Calculated properties

| Compound | Space group | Functional | Remark | Formation energy from the elements [eV atom⁻¹] | experiment |
|---|---|---|---|---|---|
| rhombohedral IrTiO$_3$ | No. 161 | LDA | doubtful: it includes the strain energy of another functional's geometry | -2.0 | - |
| ferroelectric lithium tantalate | - | PBEsol | - | -2.8 | formation enthalpy -1416 kJ/mol (rhombohedral, powder, 298 K, oxide melt solution calorimetry with thermochemical cycle) |